Computed values

Within HSE06 hybrid DFT, Y16SnC7S8 in P-1 is found to have an average volume per atom of 19.8 Å³/atom.

Within r2SCAN meta-GGA, Mo5V in Cmmm is found to have an average volume per atom of 15.2 Å³/atom.

Within r2SCAN+rVV10, La2SbBr2 in R-3m is found to have an average volume per atom of 34.8 Å³/atom.

Within r2SCAN meta-GGA, Au4Pd4Mg in I4/mmm is found to have an average volume per atom of 16.1 Å³/atom.

Within HSE06 hybrid DFT, Sn6SiO8 in F-43m is found to have an average volume per atom of 18.6 Å³/atom. In experiments on Sn6SiO8 (P63mc), the volume is 18.77 Å³/atom (diffraction).

Within r2SCAN+rVV10, Bi2La4S9 in Pnma is found to have an average volume per atom of 24.6 Å³/atom.

Within r2SCAN meta-GGA, Hf2CoSi2 in C2/m is found to have an average volume per atom of 15.4 Å³/atom.

Within HSEsol, Ag16Be8Si8Te31Se in P1 is found to have an average volume per atom of 26.9 Å³/atom.

Within r2SCAN+rVV10, anti-ThCr2Si2-type BiGd2O2 is found to have an average volume per atom of 20.5 Å³/atom.

Within r2SCAN meta-GGA, In2Eu4N in I41/amd is found to have an average volume per atom of 26.8 Å³/atom.

In4Cu3Sr8N5 in Immm was studied in r2SCAN meta-GGA, where its average volume per atom equals 22.4 Å³/atom. In the lab, it shows a volume of 22.43 Å³/atom (diffraction).

Within r2SCANh, CuAg2PSe4 in I-4 is found to have an average volume per atom of 23.3 Å³/atom.

ZnTiN2 in P3m1 was studied in r2SCAN meta-GGA, where its average volume per atom equals 10.6 Å³/atom.

Zr3S in P42/n was studied in r2SCAN meta-GGA, where its average volume per atom equals 19.3 Å³/atom.

Within r2SCAN meta-GGA, VCdCuO4 in Cmcm is found to have an average volume per atom of 12.5 Å³/atom. As measured, it has a volume of 12.72 Å³/atom (diffraction).

Within r2SCAN+rVV10, Mn2Rh in Cmcm is found to have an average volume per atom of 13.7 Å³/atom.